With DFT-r2SCAN, we obtain for MoZn3N4 [I-42m, #121] a mean atomic volume of 12.1 Å³ per atom. Measurements on MoZn3N4 (Pmn21) find a volume of 12.33 Å³/atom (295 K, diffraction).
Calculations on SrBaTe2O6 [R-3, #148] with r2SCAN+D4 yield a mean atomic volume of 19.2 Å³ per atom.
Calculations on SnPb2SSe2 [P-3m1, #164] ((10-10) in-plane biaxial strain of +1%) with DFT-r2SCAN yield a mean atomic volume of 28.1 Å³ per atom.
Calculations on Zn2MgO3 [P3m1, #156] (5 GPa) with PET-OMAD-S+D3(BJ) (machine-learned potential) yield a mean atomic volume of 11.2 Å³ per atom.